Calculated properties

lonsdaleite (C) (space group P63/mmc), (0001) surface, 14.6 Å film, hydrogen-capped by DFT-PBEsol → film thickness t between the outermost non-hydrogen atom centers 12.97 Å, smallest separation between two non-hydrogen atoms 1.526 Å
KNa2Cl3(010) (space group Immm), film thickness 14.8 Å by DFT-HSE06 → theoretical minimum direct band gap 6.242 eV
Ta2TiC3(001) (space group Immm), film thickness 14.1 Å by DFT-PBE → density of states N(E) averaged over approximately EF ± 0.2 eV 0.311 states/eV per atom
ScAg, (110)-oriented film, ~7 Å thick, outermost Sc replaced by Lu by DFT-PBEsol → avg. NN distance rNN 2.879 Å, thickness excluding van der Waals radii 5.121 Å, distance from a substituted site to the nearest host atom in the film 2.943 Å
Ba (space group Im-3m) by DFT-PBE → compression modulus 19 GPa [measured: bulk modulus = 10 GPa]
Cs7K5In2As6 (space group Pm) by PET-OMat-S (machine-learned potential) → GH 4.55 GPa, VRH-averaged elastic modulus E 11.74 GPa, maximum phonon frequency at Γ (simulation cell) 192.8 cm⁻¹, Poisson's ratio (Voigt–Reuss–Hill average) 0.289, longitudinal sound velocity vl (polycrystalline) 2.079 km s⁻¹, S-wave velocity of the polycrystalline material 1.132 km s⁻¹
CuO (space group P42/mmc), N-on-O substitution, 25% N substitution by LDA (VWN) → density of states N(E) averaged over approximately EF ± 0.4 eV 0.461 states/eV per atom
WC-type MoC, neutral interstitial N, 36-atom supercell, Mo-rich conditions by DFT (LDA) (remark: doubtful: it includes the strain energy of another functional's geometry) → defect formation enthalpy ΔHf 2.15 eV
Fe2CoNi2 (space group I4mm), Al-on-Fe substitution (next to 8 Fe and 4 Ni), 10% Al substitution by DFT-PBEsol (remark: doubtful) → density of states N(E) averaged over approximately EF ± 0.4 eV 1.144 states/eV per atom, spin polarization near EF -38.06 %, total spin magnetic moment of the cell 34.24 μB
Ag2BrI (space group R3m), (11-20) surface, 8.9 Å film by HSE06@PBE → ionisation energy 6.73 eV
BiSbSe2Te (space group R-3m), two-dimensional (2D) nanosheet, number of layers: 3 by PBEsol+D3 → theoretical minimum direct band gap 0.441 eV [measured: bulk BiSbSe2Te (alloy, R-3m): band gap = 0.26 eV (5 K, onset of infrared transmittance)]
K2Sb2ZrS6 (space group P-3), neutral Sb self-interstitial, vs. pure elements, 33 atoms/cell by DFT-r2SCAN (remark: doubtful: it includes the strain energy of another functional's geometry) → defect formation enthalpy ΔHf 2.88 eV
hexagonal-diamond Ge(10-11), slab thickness 10.7 Å, H-passivated by PW91 → surface energy referenced to the bulk and molecular H2 0.386 J/m²
HfZrO4 (space group P21/c), (001) surface, 5.3 Å film by DFT (LDA) → conduction band minimum below the vacuum level 3.53 eV
half-Heusler TiNiSi by DFT-PBE → theoretical band gap Eg 0.73 eV
SnSi7C6Ge2 (space group Pm) by DFT-PBEsol → lattice parameter along the a axis 5.848 Å, b-axis lattice constant 3.232 Å, unit-cell parameter c 11.25 Å
MoSeTe (space group R3m) by PBE+D3(BJ) (remark: without LO-TO splitting) → maximum zone-center phonon frequency (no LO-TO splitting) 318 cm⁻¹
In3PAs2 (space group P3m1), C-on-P substitution, 1 of 4 replaced by SevenNet-0 (machine-learned potential) → energy of substitution 3.50 eV
SnSi2O6 (space group C2) by DFT-r2SCAN (remark: doubtful) → direction-averaged hole mass mh (harmonic mean) 3.051 m₀
MgZnSiO4 (space group Imma), neutral Si-on-Mg antisite, 28-atom cell, from the pure elements by DFT-PBEsol → defect formation enthalpy ΔHf 4.63 eV
Hf2ZrTi2S10 (space group C2) by rev-vdW-DF2 (remark: doubtful: it includes the strain energy of another functional's geometry) → ΔHf -1.66 eV atom⁻¹
MgZn3O4 (space group Pm-3m), In substituting for Zn, 1 in 12 by DFT-PBE → lattice parameter along the a axis 4.364 Å, average bond length at the dopant site (6 nearest neighbors) 2.205 Å, relative change in volume per atom 3.689 %
2H-WTe2 (space group P63/mmc) by DFT-r2SCAN (remark: doubtful: it includes the strain energy of another functional's geometry) → ΔHf -0.10 eV atom⁻¹ [measured: WTe2 (Pmn21): formation enthalpy = -38 kJ/mol, or -0.131 eV/atom (single crystal, 298.15 K, fluorine combustion calorimetry)]
Sn2CGe (space group P-4m2), P-on-Ge substitution, 1 of 8 replaced by DFT-PBE → density of states N(E) averaged over approximately EF ± 0.4 eV 0.194 states/eV per atom